zinc-blende GaP in F-43m | DFT-HSE06 | computed band gap: 2.3 eV [experimental value: band gap = 2.27 eV]
Ge, doped with 10^20.3 cm⁻³ Ga, grown at 700 °C | HSE (25% exact exchange in Si, 33% in Ge) defect energies with mass action | log10 of the holes per cm³: 20.30
hexagonal PtSn(10-10) | PET-MAD, on a structure that it relaxed and DFT didn't | adsorption energy of O by a learned potential, which relaxed the structure: 1.66 eV | adsorption energy of CO by a learned potential, which relaxed the structure: -0.70 eV | adsorption energy of O less that of CO by a learned potential, which relaxed the structure: 2.36 eV
Σ3(111) grain boundary in tantalum with segregated aluminum | DFT-PBE | segregation energy: -1.20 eV per solute | embrittling potency: -0.285 eV per solute | segregation energy of the least bound solute: -1.20 eV | boundary expansion: 0.518 Å
half-Heusler MgNiSb in F-43m, (110) surface | learned potential, on a structure that it relaxed and DFT didn't | adsorption energy of C by a learned potential, which relaxed the structure: 3.14 eV | adsorption energy of CH3 by a learned potential, which relaxed the structure: 0.52 eV | adsorption energy of C less that of CH3 by a learned potential, which relaxed the structure: 2.62 eV
hexagonal LaNiSb in P63/mmc | r²SCAN+rVV10 | net moment: 0.0 μB per atom
rhombohedral AcPd2Al in R-3m | DFT-r2SCAN | density: 8.73 g/cm³ | energy above competing phases: -16 meV/atom | cohesive energy: 4.73 eV/atom | states at Fermi level: 0.52 per eV per atom
Si: the Si(001) surface with 3 Al and 1 O added, structure 6b50e9 | DFT-r2SCAN | energy from the start: -1.21 eV
Nb-doped MoTe2 (10^20.6 cm⁻³) grown at 800 °C with an anion share of 0.3 | Our DFT code (r²SCAN) (remark: an upper limit) | log10 of the compensating charge per cm³: 12
Cs3HF2 in I4/mmm | r²SCAN+rVV10 | density: 4.43 g/cm³ | energy above competing phases: 7 meV/atom | cohesive energy: 3.11 eV/atom
trigonal NiCuSn2 in P-3m1 | DFT-r2SCAN | computed band gap: 0.0 eV
orthorhombic Ba2Rh(010) in Cmcm | DFT-PBE | work function: 2.5 eV
Cu4TiS4 in I-42m | r²SCAN+rVV10 | energy of formation: -0.7 eV per atom
tetragonal SrRh4Ge4 in I4/m, spin polarisation off | DFT-r2SCAN | volume: 18 Å³ per atom
orthorhombic Ba2Pd2Cd in Immm | DFT-r2SCAN | energy of formation: -0.5 eV per atom
10^18 cm⁻³ Zn-doped CuInSe2 from growth at 400 °C, Cu share 1 and anion share 1 | Our DFT code (r²SCAN) | log10 of the holes per cm³: 21.07 | acceptor level: 0.0386 eV | log10 of the compensating charge per cm³: 18.27 | supersaturation: -0.464 eV
hBN with C on B(-1,0) B(-1,1) B(0,0) B(0,1) N(-1,-1) N(-1,0) N(0,-1) N(0,0) | r²SCAN ΔSCF energy and orbital transition dipole, with a fixed refractive index | radiative lifetime: 3.29 ns
10^19 cm⁻³ Zn-doped CuGaSe2 from growth at 800 °C, Cu share 1 and anion share 1 | VASP (PBEsol) | acceptor level: 0.0408 eV | supersaturation: -0.603 eV
monoclinic ScOF in P21/c | DFT-r2SCAN | electronic permittivity by r2SCAN: 3.51
monoclinic NaYO2 in C2/m | DFT-r2SCAN | volume: 14 Å³ per atom [experimental value: NaYO2 (C2/c): volume = 13.62 Å³/atom (diffraction)]
orthorhombic BiCl3 in Cmcm | HSE06+D3 | computed band gap: 3.8 eV
AlGaN with 79% Al content doped with 10^19 cm⁻³ of silicon and grown at 810 °C under Δμ(N) = −1.1 eV | HSE (32% exact exchange) defect energies with charge neutrality (remark: the most electrons that any dose of the donor gives) | log10 of the doping limit per cm³: 15.75
Cs2Sn2O3 in I213 | DFT-HSE06 | computed band gap: 2.1 eV
tetragonal Na3WO4Br in P4/nmm | DFT-r2SCAN | computed band gap: 5.1 eV
cubic La3Al in Pm-3m | DFT-PBE | net moment: 0.0 μB per atom
orthorhombic LaIrSi2 in Cmcm | DFT-r2SCAN | density: 8.26 g/cm³ | energy above competing phases: -5 meV/atom | cohesive energy: 6.11 eV/atom | states at Fermi level: 0.46 per eV per atom
KBiO2 in C2/c | DD-r²SCANH with spin-orbit coupling | computed band gap: 3.5 eV
rhombohedral Ca2ScNbO6 in R3 | DFT-r2SCAN | net moment: 0.0 μB per atom
hexagonal LaPtP(0001) in P63/mmc | r²SCAN+rVV10 | surface energy: 1.7 J/m²
NaBaNiF7 in P-1, no spin | r²SCAN+U | volume: 16 Å³ per atom
trigonal BaMnSbO6 in P312 | r²SCAN+U | density: 5.11 g/cm³ | energy above competing phases: 122 meV/atom | states at Fermi level: 0.17 per eV per atom
1.3-µm-thick InP doped at 1.5×10¹⁶ cm⁻³ | PBE bands matched to HSE06, with golden-rule ionisation and PBE phonon scattering in an energy-diffusion equation | field at which holes ionise 10⁴ times per cm: 0.392 MV/cm